Calculated properties

In experiments on AgGa0.5In0.5Se2 (alloy, I-42d), the band gap is 1.4 eV (optical transmission edge). At the PBE0-1/3 level, Ag2InGaSe4 [No. 82] shows a computed E_gap of 2.37 eV.
According to PBEsol, NaRhTe2 [No. 166] has a C33 of 46.24 GPa, a C44 of 15.54 GPa, a ν_H of 0.293, a longitudinal acoustic velocity (polycrystalline average) of 3.402 km s⁻¹, a speed of sound (shear waves, polycrystal) of 1.842 km s⁻¹ and a Debye temperature from elastic wave velocities of 209.5 K.
According to PBEsol, Cs4Na3LiSe4 [I-42m] has a one-third of the trace of the high-frequency dielectric tensor of 4.306, a mean long-wavelength refractive index of 2.075 and an extraordinary minus ordinary refractive index of -0.021.
According to PBEsol, CsCdP [P63/mmc] has a C13 of 9.72 GPa, a C33 of 43.56 GPa, a C44 of 13.49 GPa, a ν_H of 0.241, a longitudinal acoustic velocity (polycrystalline average) of 3.473 km s⁻¹ and a speed of sound (shear waves, polycrystal) of 2.027 km s⁻¹.
At the PBEsol level, InGa3Al4P8 [No. 160] shows an atomic volume of 20.9 Å³ per atom.
According to r2SCAN-L, Cs2TeCl4I2 [No. 87] has a harmonic average of the effective mass of holes over crystal directions of 2.409 m_e.
According to PET-MAD-S 1.6 (machine-learned potential), Na2LiInBrCl5 [No. 1] has a compression modulus of 16 GPa.
At the PET-MAD-S 1.6 (machine-learned potential) level, Ti3NbCN3 [R3m] shows an enthalpy of formation of -1.62 eV/atom.
At the WC level, BaAl2Sn3 [P6/mmm] (remark: doubtful: it includes the strain energy of another functional's geometry) shows an enthalpy of formation of -0.17 eV/atom.
According to HISS, Ti5W [P4/mmm] has an atomic volume of 17.0 Å³ per atom.
In experiments on unstrained BeS (F-43m), the band gap is 5.5 eV. According to HSE06, zinc blende BeS (+2% uniaxial deformation along [110]) has a computed E_gap of 4.02 eV.
According to HSE06, W2SiC [No. 44] has an enthalpy of formation of 0.31 eV/atom.
At the MACE-MPA-0 (machine-learned potential) level, Rh2NiInB [No. 123] (remark: without LO-TO splitting) shows a top zone-centre optical mode of 518 cm-1.
According to SCAN+rVV10, Mo2N [No. 162] has a DOS near E_F (about ±0.2 eV) of 0.626 states/eV per atom.
According to WC, In5As2Sb3 [No. 160] has an enthalpy of formation of -0.10 eV/atom.
At the HSE06 level, Ti5Te [C2/m] (on the lattice of Zr5Te) (remark: doubtful: it relaxed to a cell whose proportions differ from the given one's by over 8%) shows a computed E_gap of 0.00 eV.
At the HSE06 level, Ti4GaC2Se [No. 187] shows a DOS near E_F (about ±0.2 eV) of 0.190 states/eV per atom.
At the r²SCAN level, FrKI2 [R-3m] (-1.5% biaxial strain in the (0001) plane) shows a perpendicular strain ε_⊥ along the (0001) normal of 1.690 %.
At the r²SCAN level, Li2SrGeS4 [No. 121] (remark: without LO-TO splitting) shows a top zone-centre optical mode of 396 cm-1.
According to HSE03, Ni2Ga2Sn [No. 164] has a DOS near E_F (about ±0.2 eV) of 0.201 states/eV per atom.
At the HISS level, PdMn8 [No. 139] (keeping the PdNi8 lattice) shows a computed E_gap of 0.00 eV.
According to PBEsol+SOC, Zr2InN [No. 166] has a DOS near E_F (about ±0.2 eV) of 0.449 states/eV per atom.
At the PET-OMat-S (machine-learned potential) level, CaLaAgCu [F-43m] shows a G_H of 21.47 GPa, a modulus of elasticity (Hill average) of 55.92 GPa, a C11 of 70.96 GPa, a C12 of 35.34 GPa, a C44 of 24.31 GPa and a ν_H of 0.303.
At the WC level, CdHgSnGeAs4 [No. 82] (remark: doubtful: it includes the strain energy of another functional's geometry) shows an alloy formation enthalpy from the I-42m parent compounds Cd2SnGeAs4 and Hg2SnGeAs4 of 0.796 meV per atom.
According to AFQMC, InGaB2N4 [No. 121] has an atomisation energy per atom of 4.946 eV/atom.
At the r2SCAN-L level, TiNiGe [No. 189] shows an atomic volume of 13.9 Å³ per atom.
At the PBEsol level, Ti4NO [No. 10] shows an enthalpy of formation of -1.68 eV/atom.
At the HSE12s level, Sn2CSi [No. 187] shows a computed E_gap of 0.00 eV.
According to B3LYP+SOC, BeGaAlSe4 [I-4] (+1.6% biaxial strain in the (001) plane, other dimensions held) has a computed direct band gap of 2.597 eV, an E_strain of 3.931 meV per atom and an average in-plane normal stress (+ tensile, − compressive) of 1.603 GPa.
Measurements on BN (phase not stated) find a band gap of 6.4 eV (300 K, indirect). According to r2SCAN+D3(BJ), w-BN has a computed E_gap of 5.71 eV.
At the PBEsol level, LaFeGe [No. 109] (remark: not the ground state; without LO-TO splitting) shows a top zone-centre optical mode of 256 cm-1.
According to HSE06, RbKAu2SeS [No. 38] ((001) plane strained biaxially by -0.5%) has a computed direct band gap of 3.102 eV.